Relaxed structures from a DFT study of Pd on As's site in As2Se3 (P21/c)

They can include metastable forms and reference structures, such as a clean host or a free molecule. Learned potentials proposed many of the starting structures, and made any amorphous part.

A periodic cell (As47PdSe72, charge -3), relaxed in r2SCAN+rVV10:
120
Lattice="0.1042 9.9959 12.0943 -0.1042 9.9959 -12.0943 -12.9675 9.9959 -0.0064" pbc="T T T"
Se -2.464 12.019 -10.56
Se -6.493 15.882 -10.233
As -11.476 18.018 -9.27
As -3.84 13.023 -8.794
Se -4.485 10.909 -7.822
Se -0.12 10.919 -7.729
Se -12.814 16.987 -7.499
Se -8.447 17.009 -7.505
Se -6.634 13.818 -7.184
Se -2.287 13.783 -7.123
As -5.964 11.792 -6.097
As -10.311 21.819 -6.124
As -2.772 8.232 -5.898
As -1.584 11.815 -5.881
As -11.408 18.24 -5.927
As -7.033 18.251 -5.927
Se -2.089 6.173 -4.865
Se -10.697 16.203 -4.864
Se -2.31 16.309 -4.915
Se -6.326 16.243 -4.843
Se -8.895 13.043 -4.511
Se -4.509 12.982 -4.525
Se -8.914 23.023 -4.533
Se -0.248 13.08 -4.404
Se -4.272 19.278 -4.291
Se -4.267 9.046 -4.169
Se -12.907 19.082 -4.207
Se -8.557 19.108 -4.212
As -4.878 6.924 -3.19
As -0.51 6.957 -3.204
As -9.124 16.992 -3.2
As -4.746 17.151 -3.216
As -0.812 16.796 -3.109
As -10.306 12.027 -2.805
As -5.899 11.994 -2.782
As -10.394 21.975 -2.828
As -5.995 21.998 -2.819
Pd -1.465 12.802 -2.106
Se -2.316 15.043 -1.946
Se -2.252 4.113 -1.777
Se -10.884 14.13 -1.77
Se -10.907 24.052 -1.752
Se -6.452 14.099 -1.732
Se -6.297 7.911 -1.469
Se -1.913 7.934 -1.466
Se -10.533 17.986 -1.467
Se -6.225 18.078 -1.468
Se -1.963 18.233 -1.466
Se -4.346 11.024 -1.258
Se -12.966 20.969 -1.291
Se -8.731 11.215 -1.161
Se -8.769 21.155 -1.181
Se -4.412 21.209 -1.156
Se -0.076 1.224 -1.144
As -3.135 12.9 -0.322
As -12.537 22.985 -0.198
As -3.763 3.245 -0.06
As -8.02 13.241 -0.095
As -12.398 13.253 -0.059
As -8.171 23.189 -0.091
As -4.88 6.716 0.133
As -0.491 6.755 0.14
As -9.134 16.768 0.149
As -0.717 16.759 0.056
As -4.792 16.858 0.13
As -9.259 26.725 0.126
Se -4.218 8.785 1.134
Se -8.565 8.773 1.18
Se -12.758 18.805 1.162
Se -8.526 18.818 1.222
Se -12.954 28.815 1.213
Se -4.237 18.896 1.27
Se -11.025 12.002 1.525
Se -6.652 11.964 1.48
Se -6.726 22 1.519
Se -2.162 11.679 1.592
Se -10.893 21.935 1.577
Se -2.025 5.919 1.845
Se -6.332 15.938 1.823
Se -2.191 15.94 1.817
Se -10.801 25.89 1.815
Se -10.649 15.885 1.853
As -6.97 8.014 2.838
As -2.626 8.052 2.809
As -11.274 17.987 2.888
As -6.95 18.017 2.881
As -2.642 18.05 2.893
As -3.645 12.889 3.097
As -8.062 12.981 3.197
As -12.328 22.973 3.177
As -12.422 12.997 3.287
As -8.13 22.991 3.258
Se -4.34 10.874 4.245
Se -8.668 10.905 4.26
Se -12.901 20.912 4.319
Se -8.663 20.893 4.321
Se -4.024 7.095 4.536
Se -12.738 17.012 4.569
Se -8.367 16.999 4.596
Se -4.062 17.006 4.603
Se -6.453 13.817 4.81
Se -2.191 13.785 4.824
Se -10.781 13.845 4.852
Se -10.818 23.826 4.895
As -5.858 11.796 5.928
As -1.493 11.787 5.974
As -10.204 21.797 5.994
As -2.59 8.413 6.118
As -6.989 18.227 6.207
As -11.411 18.321 6.206
Se -10.764 16.235 7.248
Se -6.349 16.162 7.235
Se -4.49 13.041 7.55
Se -0.159 13.095 7.572
Se 0.003 9.19 7.77
Se -8.504 19.069 7.921
As -9.175 16.949 8.889
As -1.53 12.016 9.278
Se -6.509 14.088 10.312
Se -10.546 17.97 10.633

A periodic cell (As47PdSe72, charge -2, atomic moments summing to 0.7 μB), relaxed in r2SCAN+rVV10:
120
Lattice="0.1042 9.9959 12.0943 -0.1042 9.9959 -12.0943 -12.9675 9.9959 -0.0064" pbc="T T T"
Se -2.455 12.044 -10.599
Se -6.437 15.928 -10.236
As -11.442 18.043 -9.262
As -3.828 13.027 -8.828
Se -4.48 10.903 -7.883
Se -12.977 20.83 -7.919
Se -12.793 17.008 -7.498
Se -8.418 17.012 -7.508
Se -2.252 13.727 -7.158
Se -6.655 13.806 -7.218
As -5.969 11.766 -6.171
As -10.322 21.772 -6.165
As -1.502 11.715 -5.991
As -2.712 8.268 -5.879
As -11.371 18.237 -5.922
As -7.006 18.226 -5.911
Se -10.677 16.186 -4.875
Se -2.087 16.21 -4.857
Se -2.078 6.205 -4.839
Se -6.326 16.189 -4.843
Se -4.432 12.927 -4.601
Se -8.854 12.977 -4.571
Se -0.126 12.999 -4.6
Se -8.957 22.984 -4.542
Se -4.247 9.09 -4.164
Se -12.867 19.093 -4.196
Se -8.522 19.082 -4.196
Se -4.235 19.129 -4.216
As -4.846 6.972 -3.172
As -0.48 6.974 -3.192
As -9.114 16.966 -3.202
As -4.763 17.015 -3.171
As -0.562 17.034 -3.164
Pd -1.838 12.124 -3.069
As -5.745 11.946 -2.822
As -10.257 11.987 -2.845
As -10.454 21.983 -2.829
As -6.036 21.995 -2.808
Se -10.83 14.11 -1.856
Se -2.263 4.123 -1.8
Se -6.389 14.038 -1.804
Se -10.965 24.099 -1.818
Se -6.248 8 -1.458
Se -1.891 7.963 -1.469
Se -3.727 11.354 -1.542
Se -10.521 17.977 -1.477
Se -6.19 18.009 -1.452
Se -1.937 18.143 -1.471
Se -2.058 14.461 -1.428
Se -0.199 11.178 -1.338
Se -8.677 11.191 -1.201
Se -8.825 21.177 -1.18
Se -4.444 21.219 -1.151
Se -0.077 1.241 -1.149
As -12.596 23.135 -0.194
As -3.774 3.264 -0.08
As -7.982 13.219 -0.139
As -12.336 13.281 -0.121
As -3.581 13.316 -0.069
As -8.192 23.209 -0.108
As -4.84 6.783 0.131
As -0.486 6.78 0.143
As -0.658 16.717 0.086
As -9.123 16.762 0.138
As -9.215 26.717 0.149
As -4.753 16.814 0.161
Se -4.167 8.859 1.124
Se -12.772 18.856 1.126
Se -8.545 8.785 1.182
Se -8.476 18.816 1.187
Se -4.184 18.882 1.241
Se -12.919 28.805 1.202
Se -10.934 12.031 1.423
Se -6.635 11.955 1.464
Se -11.058 21.934 1.49
Se -6.737 22.018 1.48
Se -2.275 11.967 1.558
Se -10.748 25.897 1.839
Se -2.011 5.961 1.863
Se -10.648 15.932 1.854
Se -6.298 15.924 1.852
Se -2.138 15.966 1.859
As -6.95 8.046 2.844
As -2.614 8.092 2.822
As -11.256 18.059 2.84
As -6.915 18.024 2.864
As -2.586 18.103 2.897
As -12.371 12.947 3.198
As -8.064 12.972 3.19
As -3.739 12.979 3.216
As -12.411 22.982 3.176
As -8.141 23.001 3.212
Se -8.637 10.881 4.234
Se -8.681 20.887 4.237
Se -4.349 10.891 4.269
Se -0.044 10.911 4.276
Se -3.999 7.05 4.551
Se -12.67 17.027 4.553
Se -8.332 17.005 4.582
Se -4.006 17.056 4.614
Se -10.751 13.804 4.796
Se -6.508 13.807 4.855
Se -2.232 13.82 4.914
Se -10.844 23.794 4.868
As -10.192 21.764 5.942
As -5.896 11.775 5.952
As -1.558 11.786 5.974
As -2.611 8.264 6.167
As -11.281 18.237 6.172
As -6.953 18.232 6.197
Se -10.682 16.183 7.241
Se -6.303 16.182 7.248
Se -4.521 13.017 7.564
Se -0.155 13.026 7.563
Se -12.794 19.12 7.881
Se -8.485 19.061 7.908
As -9.102 16.948 8.912
As -1.552 12.011 9.289
Se -6.539 14.099 10.298
Se -10.484 17.978 10.64

A periodic cell (As47PdSe72, atomic moments summing to 0.7 μB), relaxed in r2SCAN+rVV10:
120
Lattice="0.1042 9.9959 12.0943 -0.1042 9.9959 -12.0943 -12.9675 9.9959 -0.0064" pbc="T T T"
Se -2.469 12.032 -10.622
Se -6.441 15.907 -10.255
As -11.359 18.011 -9.247
As -3.875 13.033 -8.892
Se -4.48 10.887 -7.942
Se -0.101 10.877 -7.907
Se -12.771 16.999 -7.525
Se -8.424 16.986 -7.52
Se -2.323 13.74 -7.177
Se -6.58 13.795 -7.181
As -5.889 11.724 -6.175
As -10.325 21.741 -6.168
As -1.634 11.674 -6.149
As -2.7 8.235 -5.92
As -11.377 18.227 -5.922
As -7.035 18.22 -5.92
Se -2.077 6.188 -4.858
Se -10.71 16.176 -4.879
Se -2.059 16.202 -4.86
Se -6.362 16.191 -4.843
Se -8.904 12.971 -4.584
Se -8.95 22.97 -4.557
Se -0.374 12.884 -4.5
Se -4.408 12.963 -4.516
Se -4.228 9.101 -4.206
Se -12.882 19.087 -4.204
Se -8.551 19.076 -4.205
Se -4.237 19.123 -4.214
As -4.828 6.988 -3.196
As -0.492 6.969 -3.201
As -9.146 16.962 -3.207
As -4.79 17.009 -3.188
As -0.498 17.004 -3.188
Pd -2.116 12.13 -2.953
As -10.313 11.972 -2.857
As -5.873 11.969 -2.824
As -10.385 21.981 -2.834
As -6.019 21.98 -2.831
Se -10.872 14.092 -1.85
Se -10.969 24.101 -1.859
Se -2.256 4.104 -1.843
Se -6.485 14.059 -1.82
Se -2.386 14.364 -1.692
Se -6.229 8.019 -1.476
Se -1.917 7.969 -1.488
Se -10.554 17.988 -1.49
Se -6.222 17.998 -1.468
Se -1.89 18.056 -1.468
Se -3.952 11.327 -1.402
Se -0.415 11.298 -1.359
Se -0.095 1.213 -1.165
Se -8.725 11.179 -1.202
Se -8.788 21.202 -1.173
Se -4.432 21.206 -1.172
As -12.587 23.25 -0.224
As -3.77 3.261 -0.123
As -8.074 13.216 -0.142
As -12.398 13.26 -0.131
As -8.129 23.243 -0.113
As -3.739 13.355 -0.026
As -4.835 6.784 0.12
As -0.519 6.773 0.125
As -9.171 16.766 0.123
As -4.827 16.783 0.142
As -0.52 16.776 0.122
As -9.172 26.742 0.124
Se -12.841 18.849 1.115
Se -8.514 8.796 1.182
Se -4.189 8.842 1.157
Se -8.509 18.814 1.171
Se -4.178 18.83 1.194
Se -12.822 28.812 1.185
Se -11.156 21.998 1.374
Se -11.004 12.032 1.465
Se -6.702 11.982 1.47
Se -2.342 12.057 1.524
Se -6.701 22.012 1.472
Se -10.695 15.94 1.844
Se -6.348 15.916 1.849
Se -10.692 25.89 1.831
Se -2.035 5.942 1.853
Se -2.029 15.926 1.852
As -6.932 8.021 2.845
As -2.614 8.068 2.837
As -6.947 18.029 2.846
As -11.28 18.074 2.812
As -2.598 18.045 2.854
As -12.423 13.011 3.206
As -8.101 13.01 3.199
As -3.781 13.032 3.245
As -12.469 23.015 3.165
As -8.057 23.01 3.233
Se -8.694 10.898 4.206
Se -4.365 10.905 4.228
Se -0.066 10.909 4.201
Se -8.637 20.891 4.228
Se -12.673 17.04 4.544
Se -4.001 7.027 4.567
Se -8.353 17.016 4.57
Se -4.005 17.021 4.576
Se -10.848 23.783 4.812
Se -10.86 13.797 4.879
Se -6.545 13.797 4.872
Se -2.222 13.815 4.913
As -5.89 11.754 5.938
As -1.555 11.759 5.939
As -10.199 21.752 5.901
As -2.613 8.254 6.176
As -6.958 18.24 6.172
As -11.273 18.252 6.154
Se -10.644 16.201 7.217
Se -6.287 16.198 7.225
Se -4.509 12.996 7.538
Se -0.149 12.991 7.53
Se -12.777 19.112 7.88
Se -8.471 19.089 7.89
As -9.063 16.97 8.886
As -1.56 11.982 9.255
Se -6.505 14.099 10.265
Se -10.451 17.992 10.619

A periodic cell (As23PdSe36, charge -1), relaxed in r2SCAN+rVV10 with forces of up to 0.15 eV/Å left:
60
Lattice="0 9.9959 0 0.1042 0 12.0943 12.9675 0 0.0064" pbc="T T T"
As 8.113 6.82 0.135
As 12.38 6.776 0.144
As 3.771 6.687 0.154
Se 0.156 8.831 1.141
Se 4.402 8.762 1.176
Se 8.729 8.894 1.157
Se 1.823 1.92 1.505
Se 6.304 1.936 1.463
Se 10.665 2.209 1.512
Se 2.212 5.865 1.838
Se 6.628 5.936 1.856
Se 10.855 6.005 1.886
As 1.654 7.995 2.849
As 10.319 8.159 2.839
As 5.975 8.027 2.857
As 4.833 2.924 3.173
As 0.507 2.985 3.246
As 9.261 3.113 3.269
Se 4.242 0.831 4.216
Se 8.636 0.967 4.188
Se 12.896 0.927 4.367
Se 0.242 6.985 4.564
Se 4.607 6.971 4.577
Se 8.938 7.122 4.567
Se 2.2 3.787 4.821
Se 6.346 3.792 4.851
Se 10.77 3.844 5.005
As 7.053 1.736 5.869
As 2.753 1.757 5.948
As 11.463 1.846 6.187
As 1.673 8.175 6.17
As 6.001 8.193 6.183
As 10.337 8.329 6.188
Se 2.306 6.112 7.232
Se 6.736 6.17 7.234
Se 10.937 6.251 7.229
Se 4.22 2.913 7.535
Se 8.456 2.964 7.479
Se 12.841 3.087 7.723
Se 4.488 8.996 7.906
Se 0.193 9.062 7.872
Se 8.771 9.173 7.866
As 3.886 6.866 8.888
As 8.266 7.043 8.907
As 12.506 6.962 8.92
As 2.727 1.904 9.227
As 7.289 1.88 9.281
Pd 11.35 2.314 9.567
Se 10.378 4.511 10.113
Se 6.576 3.95 10.293
Se 2.216 4 10.283
Se 2.496 7.888 10.611
Se 6.799 8.014 10.618
Se 11.133 8.034 10.625
Se 13.056 0.937 10.699
Se 9.288 1.389 10.722
Se 4.303 1.076 10.895
As 0.54 2.97 11.812
As 4.977 3.099 11.946
As 9.285 3.487 11.966

A periodic cell (As47PdSe72, charge -1), relaxed in r2SCAN+rVV10:
120
Lattice="0.1042 9.9959 12.0943 -0.1042 9.9959 -12.0943 -12.9675 9.9959 -0.0064" pbc="T T T"
Se -2.472 12.061 -10.583
Se -6.434 15.939 -10.25
As -11.382 18.007 -9.256
As -3.838 13.056 -8.813
Se -4.493 10.93 -7.893
Se -0.127 10.929 -7.742
Se -12.787 17.004 -7.527
Se -8.434 17.01 -7.52
Se -6.687 13.815 -7.222
Se -2.285 13.808 -7.115
As -6.03 11.755 -6.191
As -10.275 21.787 -6.157
As -2.713 8.3 -5.909
As -1.578 11.837 -5.912
As -11.376 18.227 -5.939
As -7.037 18.244 -5.924
Se -2.108 6.235 -4.856
Se -10.719 16.178 -4.873
Se -6.351 16.215 -4.851
Se -2.121 16.277 -4.864
Se -8.911 12.948 -4.568
Se -4.545 12.94 -4.62
Se -8.872 23.008 -4.581
Se -0.255 13.141 -4.378
Se -4.252 9.134 -4.197
Se -12.87 19.096 -4.229
Se -8.551 19.076 -4.198
Se -4.268 19.207 -4.233
As -4.843 7.021 -3.196
As -0.504 6.988 -3.207
As -9.144 16.956 -3.209
As -0.55 17.029 -3.183
As -4.79 17.079 -3.199
As -10.348 21.971 -2.882
As -5.747 11.911 -2.808
As -10.33 11.964 -2.837
As -6.004 22.011 -2.828
Pd -1.758 12.348 -2.594
Se -2.677 14.551 -1.939
Se -2.269 4.135 -1.817
Se -6.492 13.993 -1.834
Se -10.888 14.086 -1.827
Se -10.927 24.049 -1.842
Se -6.25 8.043 -1.473
Se -1.92 7.966 -1.477
Se -10.551 17.961 -1.481
Se -6.244 18.028 -1.466
Se -1.905 18.122 -1.461
Se -0.045 10.97 -1.44
Se -3.765 11.395 -1.388
Se -8.753 11.15 -1.197
Se -8.757 21.181 -1.199
Se -4.414 21.24 -1.163
Se -0.112 1.234 -1.15
As -12.57 22.993 -0.301
As -3.777 3.291 -0.084
As -8.061 13.181 -0.148
As -12.411 13.269 -0.092
As -3.766 13.484 -0.118
As -8.152 23.223 -0.124
As -4.844 6.81 0.111
As -0.514 6.78 0.135
As -9.16 16.741 0.131
As -4.828 16.821 0.134
As -0.567 16.784 0.111
As -9.186 26.73 0.124
Se -4.208 8.874 1.146
Se -8.554 8.794 1.183
Se -12.808 18.841 1.15
Se -8.541 18.804 1.182
Se -4.215 18.872 1.208
Se -12.846 28.814 1.18
Se -11.096 21.988 1.442
Se -11.042 12.013 1.505
Se -6.681 11.951 1.457
Se -2.308 12.169 1.471
Se -6.721 22.018 1.479
Se -10.68 15.904 1.849
Se -6.329 15.94 1.848
Se -10.713 25.885 1.826
Se -2.045 5.974 1.86
Se -2.064 15.967 1.862
As -6.953 8.047 2.84
As -2.625 8.11 2.822
As -11.281 18.027 2.845
As -6.964 18.039 2.851
As -2.624 18.09 2.861
As -8.071 12.991 3.176
As -3.751 13.094 3.199
As -12.457 23.027 3.165
As -8.152 23.007 3.193
As -12.425 13.01 3.273
Se -8.671 10.896 4.205
Se -0.096 10.933 4.216
Se -4.342 10.964 4.186
Se -8.723 20.891 4.204
Se -4.02 7.098 4.559
Se -12.699 17.028 4.573
Se -8.352 17.013 4.581
Se -4.021 17.072 4.595
Se -6.515 13.822 4.839
Se -10.863 23.793 4.842
Se -10.784 13.829 4.852
Se -2.205 13.868 4.895
As -5.867 11.786 5.92
As -1.581 11.805 5.942
As -10.234 21.751 5.922
As -2.639 8.344 6.164
As -11.291 18.252 6.168
As -6.972 18.261 6.174
Se -10.682 16.198 7.242
Se -6.306 16.219 7.233
Se -4.501 13.036 7.534
Se -0.168 13.025 7.541
Se -12.775 19.134 7.893
Se -8.486 19.087 7.898
As -9.085 16.965 8.887
As -1.575 12.017 9.273
Se -6.517 14.116 10.272
Se -10.474 17.974 10.625

A periodic cell (As47PdSe72, charge -1), relaxed in r2SCAN+rVV10:
120
Lattice="0.1042 9.9959 12.0943 -0.1042 9.9959 -12.0943 -12.9675 9.9959 -0.0064" pbc="T T T"
Se -2.456 12.084 -10.633
Se -6.417 15.924 -10.256
As -11.396 18.024 -9.287
As -3.85 13.074 -8.886
Se -13.009 20.887 -7.988
Se -4.478 10.925 -7.947
Se -12.777 17.021 -7.531
Se -8.395 16.999 -7.523
Se -2.266 13.732 -7.189
Se -6.551 13.798 -7.157
As -1.568 11.644 -6.185
As -10.326 21.765 -6.18
As -5.828 11.739 -6.137
As -11.352 18.24 -5.951
As -2.688 8.275 -5.905
As -6.992 18.24 -5.937
Se -2.069 6.211 -4.864
Se -10.669 16.191 -4.9
Se -2.073 16.255 -4.859
Se -6.317 16.222 -4.833
Se -8.893 12.985 -4.594
Se -8.973 22.996 -4.554
Se -0.356 12.85 -4.539
Se -4.281 12.954 -4.499
Se -4.2 9.109 -4.172
Se -12.836 19.094 -4.221
Se -8.508 19.101 -4.224
Se -4.219 19.175 -4.236
As -4.835 6.99 -3.198
As -0.463 6.978 -3.222
As -9.106 16.988 -3.228
As -4.746 17.069 -3.178
As -0.538 17.097 -3.178
Pd -2.125 12.042 -3.068
As -10.294 12 -2.862
As -5.794 11.986 -2.817
As -10.433 22.012 -2.832
As -6.041 22.014 -2.814
Se -10.848 14.129 -1.878
Se -11.031 24.127 -1.865
Se -2.276 4.147 -1.841
Se -6.443 14.08 -1.833
Se -6.238 8.01 -1.477
Se -1.886 7.972 -1.506
Se -2.206 14.54 -1.459
Se -10.518 18.005 -1.509
Se -6.193 18.049 -1.466
Se -1.928 18.195 -1.483
Se -0.419 11.272 -1.435
Se -3.882 11.35 -1.421
Se -0.079 1.275 -1.158
Se -8.685 11.205 -1.229
Se -8.814 21.227 -1.18
Se -4.438 21.245 -1.169
As -12.71 23.241 -0.274
As -8.034 13.24 -0.159
As -3.779 3.302 -0.115
As -12.359 13.327 -0.14
As -8.167 23.257 -0.093
As -3.654 13.407 -0.043
As -4.824 6.79 0.107
As -0.483 6.795 0.111
As -9.126 16.796 0.113
As -0.651 16.774 0.076
As -4.764 16.855 0.149
As -9.193 26.738 0.116
Se -4.185 8.858 1.131
Se -12.812 18.878 1.097
Se -8.525 8.794 1.174
Se -8.491 18.85 1.168
Se -4.192 18.916 1.235
Se -12.872 28.819 1.173
Se -10.948 12.089 1.422
Se -11.165 22.008 1.373
Se -6.697 11.978 1.458
Se -2.322 12.032 1.537
Se -6.714 22.032 1.479
Se -1.997 5.975 1.846
Se -10.65 15.981 1.84
Se -6.298 15.955 1.842
Se -10.719 25.895 1.809
Se -2.119 16.008 1.857
As -6.926 8.037 2.828
As -2.605 8.101 2.811
As -11.257 18.117 2.8
As -6.928 18.056 2.843
As -2.589 18.138 2.883
As -12.48 23.012 3.142
As -12.374 13.037 3.176
As -8.077 13.013 3.185
As -3.781 13.01 3.224
As -8.052 23.011 3.263
Se -8.679 10.91 4.202
Se -4.389 10.905 4.246
Se -0.088 10.927 4.225
Se -8.641 20.895 4.25
Se -3.983 7.058 4.546
Se -12.661 17.08 4.527
Se -8.343 17.046 4.566
Se -4.004 17.085 4.591
Se -10.858 23.789 4.799
Se -10.821 13.825 4.854
Se -6.52 13.823 4.852
Se -2.249 13.842 4.901
As -5.913 11.783 5.947
As -1.578 11.798 5.949
As -10.208 21.771 5.908
As -2.6 8.299 6.147
As -11.274 18.293 6.147
As -6.951 18.27 6.172
Se -10.704 16.238 7.23
Se -6.303 16.219 7.226
Se -0.161 13.03 7.532
Se -4.532 13.027 7.551
Se -8.467 19.095 7.895
Se -12.78 19.18 7.864
As -9.096 16.982 8.884
As -1.559 12.026 9.269
Se -6.548 14.126 10.283
Se -10.463 18.011 10.624

A periodic cell (As23PdSe36, charge -1), relaxed in r2SCAN+rVV10 with forces of up to 0.15 eV/Å left:
60
Lattice="0 9.9959 0 0.1042 0 12.0943 12.9675 0 0.0064" pbc="T T T"
As 3.652 6.719 0.146
As 12.223 6.723 0.081
As 8.077 6.807 0.153
Se 4.296 8.77 1.208
Se 12.909 8.83 1.155
Se 8.666 8.869 1.212
Se 1.944 1.938 1.327
Se 6.395 1.967 1.454
Se 10.75 2.022 1.533
Se 2.088 5.882 1.807
Se 6.54 5.914 1.837
Se 10.74 5.964 1.868
As 1.489 8.015 2.801
As 5.882 7.991 2.857
As 10.261 8.097 2.879
As 0.641 2.909 3.11
As 9.329 3.011 3.238
As 5.04 2.947 3.256
Se 0.102 0.799 4.134
Se 8.678 0.876 4.213
Se 4.478 0.836 4.268
Se 0.146 6.942 4.55
Se 4.538 6.927 4.599
Se 8.855 7.014 4.585
Se 2.265 3.717 4.759
Se 6.593 3.771 4.933
Se 10.864 3.682 4.956
As 11.575 1.593 5.947
As 2.838 1.7 5.896
As 7.305 1.722 5.991
As 1.561 8.136 6.157
As 5.938 8.143 6.206
As 10.272 8.197 6.191
Se 2.19 6.092 7.238
Se 6.624 6.133 7.312
Se 10.869 6.149 7.267
Se 4.219 2.908 7.52
Se 12.842 2.777 7.563
Se 8.838 2.965 7.636
Se 0.086 9.05 7.87
Se 4.39 8.985 7.891
Se 8.75 9.082 7.897
As 3.759 6.882 8.902
As 12.407 6.974 8.938
As 8.182 6.985 8.961
Pd 11.035 2.014 9.067
As 2.799 1.928 9.259
As 7.33 1.992 9.312
Se 2.208 4.046 10.219
Se 6.678 4.07 10.313
Se 10.999 4.454 10.615
Se 2.39 7.954 10.616
Se 11.027 8.098 10.608
Se 12.764 1.214 10.668
Se 9.239 1.343 10.714
Se 6.743 8.004 10.65
Se 4.456 1.152 10.878
As 0.513 3.177 11.805
As 5.069 3.179 11.963
As 9.503 3.396 12.066

A periodic cell (As23PdSe36, charge -3), relaxed in r2SCAN+rVV10 with forces of up to 0.10 eV/Å left:
60
Lattice="0 9.9959 0 0.1042 0 12.0943 12.9675 0 0.0064" pbc="T T T"
As 9.331 3.348 0.058
As 3.696 6.692 0.137
As 12.215 6.694 0.085
As 8.094 6.804 0.134
Se 4.337 8.775 1.15
Se 12.953 8.846 1.167
Se 8.673 8.902 1.164
Se 2.019 1.949 1.366
Se 6.248 1.984 1.428
Se 10.639 1.957 1.636
Se 2.143 5.893 1.808
Se 6.575 5.955 1.853
Se 10.725 6.018 1.876
As 1.511 8.057 2.802
As 5.92 8.059 2.833
As 10.265 8.189 2.855
As 0.574 2.846 3.097
As 4.694 2.931 3.108
As 9.235 2.94 3.358
Se 4.158 0.824 4.115
Se 0.057 0.76 4.152
Se 8.512 0.859 4.332
Se 0.166 6.996 4.563
Se 4.561 7.014 4.564
Se 8.871 7.074 4.564
Se 2.142 3.761 4.741
Se 6.269 3.699 4.867
Se 10.848 3.658 4.985
As 2.668 1.722 5.86
As 6.939 1.76 5.979
As 11.595 1.663 6.146
As 1.598 8.187 6.152
As 6.002 8.19 6.175
As 10.239 8.281 6.192
Se 2.257 6.134 7.21
Se 6.668 6.105 7.235
Se 10.876 6.201 7.234
Se 4.106 2.914 7.457
Se 12.93 2.993 7.542
Se 9.051 2.866 7.708
Se 4.461 9.011 7.876
Se 0.133 9.072 7.883
Se 8.698 9.083 7.901
As 3.836 6.894 8.879
As 8.2 6.927 8.915
As 12.408 6.984 8.915
Pd 11.12 2.247 9.115
As 2.67 1.95 9.201
As 7.411 2.026 9.201
Se 2.181 4.071 10.205
Se 6.673 4.056 10.309
Se 2.431 7.92 10.594
Se 6.766 7.982 10.61
Se 11.05 8.095 10.602
Se 9.289 1.396 10.687
Se 4.367 1.167 10.791
Se 12.862 1.212 10.757
Se 10.957 4.473 10.751
As 0.574 3.118 11.872
As 5 3.185 11.885

A periodic cell (As23PdSe36, charge -3), relaxed in r2SCAN+rVV10 with forces of up to 0.17 eV/Å left:
60
Lattice="0 9.9959 0 0.1042 0 12.0943 12.9675 0 0.0064" pbc="T T T"
As 9.358 3.315 0.021
As 3.674 6.704 0.142
As 12.253 6.73 0.086
As 8.095 6.812 0.119
Se 4.337 8.791 1.145
Se 8.69 8.906 1.143
Se 12.932 8.877 1.162
Se 2.078 1.95 1.363
Se 6.25 1.992 1.418
Se 10.656 1.93 1.617
Se 2.119 5.929 1.806
Se 6.579 5.965 1.839
Se 10.745 6.028 1.859
As 1.492 8.127 2.818
As 5.917 8.065 2.819
As 10.282 8.195 2.839
As 0.59 2.772 3.107
As 4.715 2.939 3.112
As 9.27 2.926 3.353
Se 0.102 0.699 4.162
Se 4.22 0.832 4.151
Se 8.507 0.852 4.317
Se 8.88 7.086 4.549
Se 0.167 7.015 4.56
Se 4.552 7.019 4.551
Se 2.156 3.755 4.723
Se 6.309 3.759 4.83
Se 10.83 3.633 5.026
As 2.688 1.736 5.864
As 6.967 1.807 5.951
As 1.595 8.209 6.147
As 5.984 8.189 6.168
As 10.254 8.287 6.175
As 11.598 1.71 6.364
Se 2.26 6.148 7.195
Se 6.662 6.124 7.228
Se 10.876 6.212 7.226
Se 4.116 2.952 7.459
Se 13.009 3.141 7.523
Se 8.855 2.874 7.594
Se 4.452 9.021 7.874
Se 0.135 9.074 7.888
Se 8.701 9.091 7.882
As 3.821 6.906 8.876
As 8.198 6.95 8.909
As 12.413 6.98 8.913
Pd 11.137 2.379 8.987
As 2.661 1.986 9.191
As 7.351 2.008 9.241
Se 2.21 4.101 10.225
Se 6.655 4.054 10.313
Se 9.331 1.411 10.589
Se 2.423 7.94 10.588
Se 6.763 7.994 10.603
Se 11.058 8.097 10.595
Se 12.893 1.233 10.735
Se 10.973 4.453 10.708
Se 4.352 1.178 10.783
As 0.607 3.107 11.877
As 4.97 3.192 11.894

A periodic cell (As23PdSe36, charge -3), relaxed in r2SCAN+rVV10 with forces of up to 0.11 eV/Å left:
60
Lattice="0 9.9959 0 0.1042 0 12.0943 12.9675 0 0.0064" pbc="T T T"
As 8.101 6.823 0.145
As 12.309 6.797 0.135
As 3.626 6.697 0.196
Se 8.689 8.921 1.15
Se 4.343 8.786 1.179
Se 12.878 8.955 1.217
Se 2.198 1.903 1.41
Se 6.32 1.999 1.42
Se 10.676 1.966 1.597
Se 2.058 5.992 1.842
Se 6.59 5.948 1.853
Se 10.782 6.038 1.879
As 5.916 8.051 2.837
As 10.288 8.198 2.848
As 1.437 8.289 2.904
As 0.678 2.687 3.143
As 4.778 2.937 3.119
As 9.286 2.95 3.353
Se 0.196 0.629 4.21
Se 4.31 0.834 4.195
Se 8.525 0.848 4.285
Se 4.533 7.006 4.564
Se 0.158 7.058 4.605
Se 8.881 7.095 4.562
Se 2.246 3.749 4.723
Se 6.34 3.8 4.816
Se 10.791 3.698 5.043
As 2.737 1.754 5.916
As 6.92 1.765 5.888
As 1.583 8.23 6.202
As 5.949 8.18 6.186
As 10.281 8.261 6.189
As 11.492 1.831 6.585
Se 2.241 6.154 7.239
Se 6.644 6.149 7.258
Se 10.861 6.197 7.275
Se 8.475 2.922 7.418
Se 4.175 2.968 7.504
Se 0.207 3.169 7.463
Se 4.441 9.03 7.905
Se 0.097 9.079 7.925
Se 8.708 9.1 7.881
As 3.802 6.916 8.915
As 8.191 6.991 8.938
Pd 11.4 2.417 8.998
As 12.401 6.987 8.962
As 2.693 1.989 9.219
As 7.331 1.958 9.295
Se 6.659 4.038 10.297
Se 2.294 4.114 10.263
Se 9.501 1.496 10.425
Se 2.413 7.964 10.622
Se 6.757 8.006 10.637
Se 11.062 8.127 10.636
Se 11.18 4.483 10.743
Se 4.375 1.163 10.821
Se 13.044 1.209 10.818
As 0.728 3.097 11.95
As 4.999 3.184 11.912
As 9.564 3.346 12.04
